Nb8CN7 [C2/m], +1% uniaxial deformation along [100]; LDA; density of states within about 0.4 eV of the Fermi level 0.283 states/eV per atom
AuGa2 [Fm-3m]; CHGNet 0.3.0 (machine-learned potential); bulk modulus 71 GPa
TiGe [F-43m], fixed SnGe cell; PBE; mean distance to the nearest neighbour 2.691 Å; mean distance from the Ti site to its 4 nearest neighbours 2.691 Å
GaY2N3 [P3m1]; HSE06@PBE; calculated smallest direct gap 1.851 eV
KSn2AsBr2 [P-6m2], shear strain of +1.2% between the [0001] and [11-20] directions; PET-MAD-S 1.6 (machine-learned potential); lowest optical phonon at the zone centre (negative if imaginary) 45.01 cm⁻¹
LiBiO2 [R-3m]; MACE-MPA-0 (machine-learned potential) (remark: doubtful: the cell is unstable against strain in DFT); elastic constant C11 142.7 GPa; elastic constant C12 79.05 GPa; elastic constant C13 27.62 GPa; elastic constant C33 91.73 GPa; elastic constant C44 16.26 GPa
Zn3SeTe2 [Imm2]; PET-OMat-S (machine-learned potential) (remark: without LO-TO splitting); top optical phonon 197 cm-1
Ti2CN [R-3m], +2.4% uniaxial strain along [1-100]; PBE; calculated band gap 0.00 eV
Ba2FeNbO6 [P4/mmm], FM; PBE; net moment 0.42 μB/atom
PdSe [P63/mmc]; PBEsol; density 8.610 g/cm³; mean distance to the nearest neighbour 2.621 Å; lattice constant a 3.825 Å; lattice constant c 5.644 Å; shortest distance from Pd to another atom 2.621 Å; vs measured: PdSe (P42/m): density 7.8 g/cm³
Bi2MnAlO6 [P4/mmm]; PBE (remark: doubtful); net moment 0.34 μB/atom
Ba2ZrTiO6 [Fm-3m], (001) plane strained biaxially by +2%, remaining dimensions unchanged; HSE03; calculated smallest direct gap 3.501 eV
ordered In1.5Ga0.5O3 [R3], +2.4% uniaxial deformation along [0001], cell otherwise fixed; HSE06@PBE; calculated smallest direct gap 2.550 eV
LiCuFBr [P3m1]; PBEsol (remark: doubtful: the gap is so narrow that the bands may be inverted); mean electron mass 0.35 m_e
Gd2ReC2 [Pnma]; PBE+U; volume 17.3 Å³/atom
Mg2Mn3AlSe8 [R-3m], (11-20) plane strained biaxially by +2%, remaining dimensions unchanged; PBEsol; net moment 0.85 μB/atom
YScInN3 [P3m1], ε_biax = -2.4% in the (11-20) plane; PBEsol; lattice constant a 3.270 Å; lattice constant c 7.743 Å; density 6.602 g/cm³; mean distance to the nearest neighbour 2.247 Å; shortest distance from In to its first shell of neighbours 2.261 Å; longest distance from In to its first shell of neighbours 2.350 Å
hafnon (HfSiO4), shear strain of +1.12% between the [100] and [001] directions; PET-OMat-S (machine-learned potential); energy relative to the unstrained cell 0.488 meV/atom; shear stress 1.242 GPa
vacancy-ordered double perovskite Cs2SnCl6; HSE06@PBE; calculated smallest direct gap 3.988 eV; vs measured: band gap 3.9 eV (vacancy-ordered double perovskite)
CsF, isolated sheet; r2SCAN; ionization energy 5.43 eV
Sc2Ge2Te5 [P-3m1]; optB88-vdW; calculated band gap 0.69 eV
KPb2AsF2 [P-6m2], at 2 GPa; MACE-MPA-0 (machine-learned potential); volume 23.6 Å³/atom
MgO; PBEsol+D3(BJ); mean electronic relative permittivity 3.212; long-wavelength refractive index (mean over directions) 1.792; birefringence (extraordinary less ordinary index) 0.000; vs measured: electronic permittivity 2.95 (table mostly at 300 K), refractive index 1.7227 (polycrystal, at 1000 nm, 293 K)
Ge3Sn2C3 [P3m1]; rev-vdW-DF2; density of states within about 0.2 eV of the Fermi level 0.316 states/eV per atom
LuYAl2O6 [R32], -2% biaxial strain in the (0001) plane; PBE (remark: doubtful); hole mass (harmonic mean over directions) 0.904 m_e
PAsO4 [Pnma], ε_biax = -0.8% in the (001) plane; r2SCAN+rVV10 (remark: without LO-TO splitting); top optical phonon 1259 cm-1
Ba2TiSnO6 [P4/mmm], at 12 GPa; PBE (remark: doubtful); hole mass (harmonic mean over directions) 1.437 m_e
ZrSn3Te8 [P-3m1]; rVV10; density 6.194 g/cm³; mean distance to the nearest neighbour 3.038 Å; lattice constant a 4.266 Å; lattice constant c 24.97 Å; mean distance from the Te site to its 3 nearest neighbours 3.046 Å
MoNbN2 [P321]; MACE-MPA-0 (machine-learned potential); lowest optical phonon at the zone centre (negative if imaginary) -143.9 cm⁻¹
MnFeNiO4 [Imma], at 5 GPa; PBEsol; longest distance from Fe to its first shell of neighbours 1.881 Å; change in volume -2.434 %
Ga2In2AsSb3 [Pm], -1% biaxial strain in the (100) plane; PBEsol; energy relative to the unstrained cell 2.345 meV/atom; mean in-plane stress, positive in tension -1.062 GPa
Mg6CdZnSe8 [Cmmm]; r2SCAN (remark: doubtful: it includes the strain energy of another functional's geometry); energy of formation -1.23 eV/atom